{"formula": "Lu2O2S", "sg": "P-3m1", "xc": "r²SCAN + SOC", "r2SCAN+SOC band gap [eV]": 3.42, "expt.": "optical gap 4.48 eV (at an unstated temperature, by diffuse reflectance, on a powder)"}
{"formula": "ZnPuF6·3H2O", "sg": "P-1", "xc": "r²SCAN+U", "formation enthalpy [eV atom⁻¹]": -2.20}
{"formula": "PdPtCu3", "sg": "C2/m", "xc": "r2SCAN", "shortest Cu–Cu distance [angstrom]": 2.49, "distance between the nearest palladium and copper atoms [angstrom]": 2.57, "distance between the nearest platinum and copper atoms [angstrom]": 2.61}
{"formula": "YScMgRu", "sg": "P4mm", "xc": "r2SCAN", "volume-specific absorption cross-section σ_abs/V of a small sphere in H₂O (400–700 nm) [μm²/μm³]": 19, "volume-specific absorption cross-section σ_abs/V of a small sphere in H₂O (700–1350 nm) [μm²/μm³]": 6.0}
{"formula": "Zr2NiRhCu2In2", "sg": "P-4m2", "xc": "r2SCAN", "plasma energy [eV]": 3.41, "square root of the mean-square Fermi velocity [×10⁵ m/s]": 3.44, "ρ0λ product [×10⁻¹⁶ Ω m²]": 15.4, "ωp,min [eV]": 3.36, "maximum plasma energy ħω_p [eV]": 3.52, "product of resistivity and electron mean free path along the most favourable axis [×10⁻¹⁶ Ω m²]": 15.4}
{"formula": "CrAu14Zn", "sg": "Amm2", "xc": "r2SCAN", "magnitude of ms(Cr) with SOC [μB]": 3.81, "total spin magnetic moment with spin-orbit coupling [μB per formula unit]": 4.41}
{"formula": "La3Zn4Ge4", "sg": "C2/m", "xc": "r2SCAN", "plasma energy [eV]": 2.82, "square root of the mean-square Fermi velocity [×10⁵ m/s]": 4.93, "ρ0λ product [×10⁻¹⁶ Ω m²]": 32.4, "ωp,min [eV]": 2.17, "maximum plasma energy ħω_p [eV]": 3.43, "product of resistivity and electron mean free path along the most favourable axis [×10⁻¹⁶ Ω m²]": 22.8}
{"formula": "Zr3Rh2PtZn3", "sg": "P-62m", "xc": "r2SCAN", "mean net atomic charge of Zr from Bader analysis [e]": 1.64, "mean net atomic charge of Rh from Bader analysis [e]": -1.67, "mean net atomic charge of Pt from Bader analysis [e]": -1.45, "mean net atomic charge of Zn from Bader analysis [e]": -0.04}
{"formula": "NbRh5Zn4", "sg": "P4/mmm", "xc": "r2SCAN", "elastic constant C11 [GPa]": 204, "elastic constant C12 [GPa]": 167, "elastic constant C13 [GPa]": 183, "elastic constant C33 [GPa]": 262, "elastic constant C44 [GPa]": 88.4, "elastic constant C66 [GPa]": 113}
{"formula": "Ti2PdP2", "sg": "P63/mmc", "xc": "r2SCAN", "real dielectric function ε1(633 nm)": 0.40, "imaginary part of the dielectric function at 633 nm": 18}
{"formula": "Pd3Pt4Cu2", "sg": "C2/m", "xc": "r2SCAN", "ρ × λ (worst axis) [×10⁻¹⁶ Ω m²]": 13.5, "spin polarization P of the electric current [%]": 1}
{"formula": "CaPt2In7", "sg": "I4/mmm", "xc": "r2SCAN", "elastic constant C11 [GPa]": 95.1, "elastic constant C12 [GPa]": 53.7, "elastic constant C13 [GPa]": 46.0, "elastic constant C33 [GPa]": 106, "elastic constant C44 [GPa]": 25.9, "elastic constant C66 [GPa]": 31.7}
{"formula": "ZrTi5Ga3", "sg": "P63/mcm", "xc": "r2SCAN", "density of states at the Fermi level [per eV per atom]": 0.77}
{"formula": "Ca2Mg3Pt2", "sg": "C2/m", "xc": "r2SCAN", "bulk modulus B [GPa]": 59}
{"formula": "Mg2Ni5GeB2", "sg": "P4/mbm", "xc": "r2SCAN", "mean Bader basin volume V_Bader of Mg [Å^3]": 5.1, "mean Bader basin volume V_Bader of Ni [Å^3]": 13.2, "mean Bader basin volume V_Bader of Ge [Å^3]": 15.2, "mean Bader basin volume V_Bader of B [Å^3]": 8.8}
{"formula": "Ti5Si4", "sg": "P41212", "xc": "r2SCAN", "mean Bader basin volume V_Bader of Ti [Å^3]": 10.7, "mean Bader basin volume V_Bader of Si [Å^3]": 20.6}
{"formula": "Mo3PdN", "sg": "Cmmm", "xc": "r2SCAN", "elastic constant C11 [GPa]": 485, "elastic constant C12 [GPa]": 215, "elastic constant C13 [GPa]": 156, "elastic constant C22 [GPa]": 426, "elastic constant C23 [GPa]": 174, "elastic constant C33 [GPa]": 539}
{"formula": "NaAgPuI6", "sg": "P312", "xc": "r²SCAN+rVV10", "me* [m_0]": 9.00}
{"formula": "Pt2MnGa", "sg": "P4/mmm", "xc": "r2SCAN", "volume per atom [Å3/atom]": 14.7}
{"formula": "Sc7Ge2Te2", "sg": "Imm2", "xc": "r2SCAN", "3d-projected electron count per Sc site in the occupied bands": 1.9, "occupied Sc 3d band center relative to the Fermi level [eV]": -1.54, "4s-projected electron count per Ge site in the occupied bands": 1.4, "occupied Ge 4s band center relative to the Fermi level [eV]": -8.83, "4p-projected electron count per Ge site in the occupied bands": 3.5, "occupied Ge 4p band center relative to the Fermi level [eV]": -2.52}
{"formula": "LiSbTeO6", "sg": "P-31c", "xc": "r2SCAN", "formation enthalpy [eV atom⁻¹]": -1.45}
{"formula": "LaY5Al6", "sg": "Immm", "xc": "r2SCAN", "mean net atomic charge of La from Bader analysis [e]": 0.96, "mean net atomic charge of Y from Bader analysis [e]": 1.36, "mean net atomic charge of Al from Bader analysis [e]": -1.29}
{"formula": "YMg9Cu3", "sg": "C2/m", "xc": "r2SCAN", "volume-specific absorption cross-section σ_abs/V of a small sphere in H₂O (400–700 nm) [μm²/μm³]": 15, "volume-specific absorption cross-section σ_abs/V of a small sphere in H₂O (700–1350 nm) [μm²/μm³]": 3.7}
{"formula": "Y2Pt3Zn", "sg": "P63/mmc", "xc": "r2SCAN", "plasma energy [eV]": 4.06, "square root of the mean-square Fermi velocity [×10⁵ m/s]": 5.21, "ρ0λ product [×10⁻¹⁶ Ω m²]": 16.3, "ωp,min [eV]": 3.26, "maximum plasma energy ħω_p [eV]": 5.30, "product of resistivity and electron mean free path along the most favourable axis [×10⁻¹⁶ Ω m²]": 10.2}
{"formula": "PtTe2I", "sg": "C2/m", "xc": "r²SCAN+rVV10", "Vzz(Te) [×10²¹ V/m²]": 11.0, "asymmetry parameter of the electric field gradient at Te": 0.06, "Vzz(I) [×10²¹ V/m²]": 33.5, "asymmetry parameter of the electric field gradient at I": 0.06, "magnitude of CQ(I) [MHz]": 557, "highest NQR transition frequency for I [MHz]": 167}
{"formula": "YCoGa6", "sg": "P4/mmm", "xc": "r2SCAN", "mean Bader basin volume V_Bader of Y [Å^3]": 16.9, "mean Bader basin volume V_Bader of Co [Å^3]": 14.1, "mean Bader basin volume V_Bader of Ga [Å^3]": 17.7}
{"formula": "TlCuGaF6", "sg": "C2", "xc": "r²SCAN+U", "E_hull [meV/atom]": 26, "crystal density [g/cm³]": 5.18, "ΔEf with SOC [eV atom⁻¹]": -2.343}
{"formula": "Sc3Cu4Ge2", "sg": "P-62m", "xc": "r2SCAN", "ρ × λ (worst axis) [×10⁻¹⁶ Ω m²]": 20.3}
{"formula": "Ba4CaZn5", "sg": "P4/mmm", "xc": "r2SCAN", "remark": "metallic, and in good metals electrons carry most of the heat", "bulk modulus divided by modulus of rigidity": 1.56, "speed of longitudinal sound waves [km/s]": 3.08, "sound velocity vT (shear mode) [km/s]": 1.81, "mean sound velocity vm [km/s]": 2.01, "TD [K]": 189, "κ_min [W m-1 K-1]": 0.37}
{"formula": "ScFeIr", "sg": "Imma", "xc": "r2SCAN", "mean net atomic charge of Sc from Bader analysis [e]": 1.59, "mean net atomic charge of Fe from Bader analysis [e]": 0.05, "mean net atomic charge of Ir from Bader analysis [e]": -1.64}
{"formula": "CsCoSbCl6", "sg": "P312", "xc": "r²SCAN+U+rVV10 shifted to the HSE06 gap", "absorption threshold for vertical transitions at α = 1 μm⁻¹ [eV]": 3.48, "calculated offset of the absorption onset above the band gap [eV]": 0.00, "absorption threshold for vertical transitions at α = 10 μm⁻¹ [eV]": 3.49, "direct optical absorption coefficient α at λ = 589 nm [per μm]": 0.00, "ideal solar cell efficiency for a 0.5 μm thick absorber with direct absorption only [%]": 0.9}
{"formula": "Pd2Cu4Au3", "sg": "C2/m", "xc": "r2SCAN", "imaginary dielectric function ε2 (interband only) at 3 eV": 8.9, "imaginary dielectric function ε2 (interband only) at 5 eV": 5.3}